DFT results

- TlV2Cl5 [P21/m]: r²SCAN+rVV10 magnetic moment per atom 0.00 μ_B/atom
- Na3Y3I4Br8 [P2/m]: PBE volume 49.2 Å3/atom
- LiMgSbO4 [C2/m, monoclinic], compare: mixture: RPBE against the same mixture energy above the competing-phase mixture (RPBE) 29 meV atom⁻¹
- Cs2PtSb2 [Cmcm, orthorhombic]: PBE ρ_calc 5.65 g/cm3, cohesive energy per atom 2.97 eV/atom
- PbHgO3 [R3c, rhombohedral]: r2SCAN magnetic moment per atom 0.00 μ_B/atom
- Li3Fe2O5 [C2/m, monoclinic]: r²SCAN+U (remark: the magnetic order is undecided) magnetic moment per atom 0.90 μ_B/atom
- TlTe [P63/mmc]: r²SCAN+rVV10 volume 36.9 Å3/atom; vs experiment: TlTe (I4/mcm): volume = 32.37 Å³/atom (diffraction)
- FrCs2AgAt4 [I-42m, tetragonal]: r²SCAN+rVV10 volume 48.3 Å3/atom
- Y2Th5O13 [P1, triclinic]: r2SCAN ρ_calc 8.51 g/cm3, cohesive energy per atom 7.78 eV/atom
- CsCdTl3 [P4/mmm, tetragonal]: r2SCAN magnetic moment per atom 0.00 μ_B/atom
- rock-salt EuTe [Fm-3m, cubic]: r2SCAN formation energy -1.97 eV/atom; vs experiment: formation enthalpy = -389.9 kJ/mol
- RuPdSb6 [C2/m, monoclinic]: r2SCAN volume 25.7 Å3/atom